Simulation summary

We ran HSE on Na2SnBrI3 in No. 107 and found that its atomic volume is 43.8 Å³ per atom.
We ran r2SCAN-L on Zn9Ni2Au in No. 123 and found that its atomic volume is 13.6 Å³ per atom.
We ran r²SCAN on MoV2Ge in No. 40 and found that its atomic volume is 13.9 Å³ per atom.
We ran GGA-PBEsol on YSc2In2N5 in No. 44 and found that its atomic volume is 12.4 Å³ per atom.
When Sr2Rh4NiP3 in No. 115 ((100) in-plane biaxial strain of +1%) is calculated with GGA-PBEsol, the atomic volume is 16.5 Å³ per atom.
We ran rev-vdW-DF2 on In2B2N3As in No. 44 and found that its atomic volume is 13.4 Å³ per atom.
We ran r²SCAN on Nb4O5 in No. 137 ((110) in-plane biaxial strain of -2.4%) and found that its atomic volume is 11.5 Å³ per atom. As measured, unstrained Nb4O5 (P42/nmc) has a volume of 11.83 Å³/atom (diffraction).
We ran PET-OMAD-S (machine-learned potential) on 2H-LiTaS2 in No. 194 and found that its atomic volume is 15.3 Å³ per atom.
We ran GGA-PBEsol on Cs4Sr2Cl4IBr3 in No. 38 and found that its atomic volume is 40.8 Å³ per atom.
When EuMg2Au2 in No. 139 is calculated with r²SCAN, the atomic volume is 22.8 Å³ per atom.
We ran GGA-PBEsol on MgZnSe2 in No. 156 and found that its atomic volume is 24.2 Å³ per atom.
When Nb2Re2S7Te in No. 6 (uniaxial strain ∥ [010]: +0.5%) is calculated with HSE06+D3, the atomic volume is 19.1 Å³ per atom.